{"formula": "SnTiZn2O6", "sg": "R3", "case": "uniaxial [0001] strain of +1.5%, laterally clamped", "xc": "PBEsol", "energy relative to the unstrained cell [meV/atom]": 1.735, "uniaxial stress, positive in tension [GPa]": 3.876}
{"formula": "WO3", "sg": "P4/nmm", "xc": "PBEsol", "remark": "doubtful: it includes the strain energy of another functional's geometry", "formation energy [eV/atom]": -2.18, "experiment": "WO3 (P21/c): formation enthalpy = -201.45 kcal/mol (298 K, yellow form)"}
{"formula": "InGaSb2", "sg": "P3m1", "case": "-2% biaxial strain in the (10-10) plane", "xc": "PBEsol", "lowest optical phonon at the zone centre (negative if imaginary) [cm⁻¹]": 14.71}
{"formula": "proustite (silver orthothioarsenite)", "xc": "PBEsol", "formation energy [eV/atom]": -0.09, "experiment": "formation enthalpy = -121.4 kJ/mol (powder, 298 K, EMF with solid electrolyte)"}
{"formula": "BiSbTe3", "sg": "R3m", "xc": "LDA", "remark": "doubtful: the gap is so narrow that the bands may be crossed or inverted", "theoretical band gap [eV]": 0.04}
{"formula": "Sc2Al3BN6", "sg": "P3m1", "xc": "WC", "theoretical band gap [eV]": 2.18}
{"formula": "Ga2CuSiN4", "sg": "P-6m2", "xc": "PBEsol", "lattice constant a [Å]": 3.190, "lattice constant c [Å]": 9.340, "density [g/cm³]": 5.791, "mean distance to the nearest neighbour [Å]": 1.890}
{"formula": "Zn4As2S", "sg": "P4/mmm", "xc": "PBE", "density of states within about 0.2 eV of the Fermi level [states/eV per atom]": 0.310}
{"formula": "AlB2N3", "sg": "Cm", "case": "+2% uniaxial strain along [001]", "xc": "PBE", "remark": "without LO-TO splitting", "highest zone-center phonon [cm-1]": 1272}
{"formula": "NbYSe4", "sg": "P-6m2", "xc": "LDA", "formation energy [eV/atom]": -0.97}
{"formula": "RuCo3GeSi3", "sg": "R3", "xc": "PBEsol", "magnetic moment [μB/atom]": 0.10}
{"formula": "GeBi2S2Te2", "sg": "I-4m2", "case": "pressurized to 8 GPa", "xc": "PBE", "change in volume [%]": -12.64}
{"formula": "CrTlS2", "sg": "R3m", "xc": "r²SCAN", "magnetic moment [μB/atom]": 0.73, "experiment": "CrTlS2 (phase not stated): saturation moment per atom = 0.497 μB (powder, 3 K)"}
{"formula": "ReCrO6", "sg": "P4/mmm", "case": "pressurized to 5 GPa", "xc": "LDA", "theoretical band gap [eV]": 0.00}
{"formula": "CdMg3O4", "sg": "Cm", "case": "+5.4% shear strain between [010] and [001]", "xc": "WC", "energy relative to the unstrained cell [meV/atom]": 3.816, "shear stress [GPa]": 1.726}
{"formula": "Pt2SSe3", "case": "2D sheet, biaxially strained in plane by +1%", "xc": "PBEsol", "mean distance to the nearest neighbour [Å]": 2.449, "height between the outermost atoms [Å]": 2.628, "shortest distance from S to its first shell of neighbours [Å]": 2.395, "longest distance from S to its first shell of neighbours [Å]": 2.411}
{"formula": "GeSi3O8", "sg": "Immm", "case": "-3% strain applied along the [010] axis", "xc": "HSE06", "theoretical smallest direct gap [eV]": 6.073}
{"formula": "GaInCuO4", "sg": "R3m", "xc": "PBE", "density of states within about 0.2 eV of the Fermi level [states/eV per atom]": 0.294, "spin polarisation near the Fermi level [%]": -88.74, "largest spin moment on one atom [μB]": 0.625}
{"formula": "SnGeSSe3", "sg": "P3m1", "case": "(0001)-plane biaxial strain: -0.8%", "xc": "PBE+D3(BJ)", "energy relative to the unstrained cell [meV/atom]": 1.330, "mean in-plane stress, positive in tension [GPa]": -1.126}
{"formula": "Al2GaNSb2", "sg": "P3m1", "xc": "PET-MAD-S 1.6 (machine-learned potential)", "remark": "without LO-TO splitting", "highest zone-center phonon [cm-1]": 590}
{"formula": "α-germanium(II) telluride", "sg": "R3m", "case": "(0001) biaxial strain, ε∥ = +2%, ε⊥ = 0", "xc": "PBE", "remark": "without LO-TO splitting", "highest zone-center phonon [cm-1]": 138, "experiment": "unstrained GeTe (rhombohedral ferroelectric, R3m): highest zone-centre phonon = 127 cm⁻¹ (Raman scattering)"}
{"formula": "SnSrNa2O4", "sg": "P-6m2", "case": "-1.6% strain applied along the [0001] axis", "xc": "PBE", "lattice constant a [Å]": 4.051, "lattice constant c [Å]": 9.221, "density [g/cm³]": 4.009, "mean distance to the nearest neighbour [Å]": 2.175, "shortest distance from Sn to its first shell of neighbours [Å]": 1.947, "longest distance from Sn to its first shell of neighbours [Å]": 1.947}
{"formula": "VLi8O6", "sg": "R-3", "case": "(0001) biaxial strain, ε∥ = +2.25%, ε⊥ = 0", "xc": "PW91", "remark": "doubtful", "spin polarisation near the Fermi level [%]": 98.93}
{"formula": "α-quartz silicon(IV) oxide", "case": "-1.2% strain applied along the [0001] axis", "xc": "PBE", "static dielectric constant": 4.6, "experiment": "unstrained SiO2 (α-quartz, P3121): static permittivity = 4.6 (single crystal)"}
{"formula": "Al9RhRu2Gd2", "sg": "Cmcm", "xc": "PBE+U", "magnetic moment [μB/atom]": 0.00}
{"formula": "AlIn2As2Sb", "sg": "Imm2", "case": "-1% strain applied along the [001] axis", "xc": "GW (G0W0 from PBE)", "theoretical band gap [eV]": 0.79}
{"formula": "manganese(II) chromite", "sg": "I41md", "case": "(100)-plane biaxial strain: +1.5%", "xc": "HSEsol", "theoretical band gap [eV]": 3.81, "experiment": "unstrained MnCr2O4 (Fd-3m): band gap = 2.5 eV (single crystal, 10 K, optical conductivity onset from reflectivity)"}
{"formula": "BiSnSbTe4", "case": "2D sheet, biaxially strained in plane by +1.5%", "xc": "WC", "theoretical band gap [eV]": 0.54}
{"formula": "GaP", "sg": "R-3m", "case": "at 4 GPa", "xc": "GFN1-xTB (tight binding)", "volume [Å³/atom]": 22.2, "experiment": "GaP (F-43m) at ambient pressure: volume = 20.24 Å³/atom (diffraction)"}
{"formula": "Ni2Co2Zr3Sr3", "sg": "Cm", "case": "(100)-plane biaxial strain: -0.5%", "xc": "PBEsol", "lattice constant a [Å]": 14.28, "lattice constant b [Å]": 3.584, "lattice constant c [Å]": 9.874, "density [g/cm³]": 5.654, "mean distance to the nearest neighbour [Å]": 2.575, "shortest distance from Sr to its first shell of neighbours [Å]": 2.904}
{"formula": "Ge2As2Te5", "sg": "P3m1", "case": "ordered P3m1 structure with 14% unlike-atom pairs", "xc": "LDA", "remark": "doubtful: it includes the strain energy of another functional's geometry", "energy relative to the P-3m1 order with 29% unlike pairs [meV/atom]": 11.68}
{"formula": "lanthanum monoarsenide", "sg": "P63/mmc", "case": "NiAs-type input structure", "xc": "LDA", "remark": "doubtful: it includes the strain energy of another functional's geometry", "energy relative to the rocksalt structure [meV/atom]": 222.7}